| formula | symmetry | system | method | remark | heat of formation [eV per atom] | experiment |
|---|---|---|---|---|---|---|
| ordered Mg₀.₆Zn₀.₄O | Immm | - | PBE+D3(BJ) | doubtful: it includes the strain energy of another functional's geometry | -2.22 | - |
| lithium hexafluoroplatinate(IV) | P4₂/mnm | - | DFT (PBEsol) | - | -2.15 | - |
| antiperovskite potassium auride oxide | - | - | LAK | - | -1.01 | - |
| ordered Ba₁.₅Sr₁.₅PbO | P4̄m2 | - | DFT (PBE) | - | -1.39 | - |
| InGaO₃ | R32 | - | DFT-LDA | - | -2.05 | - |
| TiSnS₄ | P2/m | - | DFT-LDA | doubtful: it includes the strain energy of another functional's geometry | -0.90 | - |
| alpha-silicon nitride | P31c | - | revTPSS | doubtful: it includes the strain energy of another functional's geometry | -1.16 | formation enthalpy = -1.26 eV/atom (α) |
| In₃Ga₂Al₃P₇N | Cm | - | DFT (r2SCAN) | doubtful: it includes the strain energy of another functional's geometry | -0.46 | - |
| W3MoSe6Te2 | Pm | - | PW91 | doubtful: it includes the strain energy of another functional's geometry | -0.46 | - |
| SnGe₂O₆ | C2 | - | DFT (PBE) | - | -1.53 | - |
| TaWMo₂ | P2/m | - | DFT (PBE) | - | -0.09 | - |
| ordered MoSe₁.₂₅S₀.₂₅Te₀.₅ | - | 2D sheet | DFT-LDA | - | -0.61 | - |
| BaSrHgBi₂ | Ima2 | - | PBE+D3 | - | -0.69 | - |
| ThSiO4 | I41/amd | - | DFT-LDA | - | -3.70 | formation enthalpy = -2144 kJ/mol (powder, 298 K, oxide melt solution calorimetry) |
| M'-LuTaO4 | P2/c | - | rSCAN | doubtful: it includes the strain energy of another functional's geometry | -3.53 | - |
| HfZrTa2Te8 | P2/m | - | PET-OMat-S (machine-learned potential) | doubtful: it includes the strain energy of another functional's geometry | -0.55 | - |
| gallium bismuthide | P4/nmm | - | MACE-MPA-0 (machine-learned potential) | - | 0.03 | - |
| La₇Sc | P6̄m2 | - | vdW-DF-C09 | doubtful: it includes the strain energy of another functional's geometry | 0.08 | - |
| ordered Ge₀.₅Sn₂.₅N₄ | Pm | - | DFT (PBE) | - | 0.33 | - |
| Bi₃SbTe₆ | Cm | - | PET-OMAD-S+D3(BJ) (machine-learned potential) | - | -0.19 | - |
| AlBCO | P3m1 | - | DFT-LDA | doubtful: it includes the strain energy of another functional's geometry | -1.25 | - |
| ordered Ga₀.₈Al₀.₂As₀.₈Sb₀.₂ | Cm | - | SevenNet-l3i5 (machine-learned potential) | - | -0.32 | - |
| Li₂MgSnGe₂ | R3m | - | PET-MAD-S 1.6 (machine-learned potential) | - | -0.27 | - |
| YZnSiN3 | Cc | - | DFT (PBE) | doubtful: it includes the strain energy of another functional's geometry | -0.97 | - |
| BaSrTiSnO6 | I-4 | - | DFT (PBEsol) | - | -2.78 | - |
| CdPbSSe | R3m | - | PET-OMAD-S (machine-learned potential) | - | -0.52 | - |
| Bi₂SSeTe | R3m | - | DFT-LDA | - | -0.33 | - |
| 3R-molybdenum diselenide | - | - | r2SCAN+rVV10 | doubtful: it includes the strain energy of another functional's geometry | -0.74 | MoSe2 (P63/mmc): formation enthalpy = -234.2 kJ/mol (powder, 298.15 K, fluorine-combustion calorimetry) |
| ordered Hf₂.₅Zr₀.₅SiO₈ | I4̄m2 | - | MACE-MPA-0+D3(BJ) (machine-learned potential) | - | -3.55 | - |
| AlSi2TaO8 | I-4m2 | - | SevenNet-0 (machine-learned potential) | - | -2.73 | - |
| orthorhombic barium chloride | Pnma | - | PET-MAD-S 1.6 (machine-learned potential) | - | -2.97 | formation enthalpy = -858.6 kJ/mol |
| HfZr2CN2 | I4mm | - | SevenNet-0 (machine-learned potential) | - | -1.50 | - |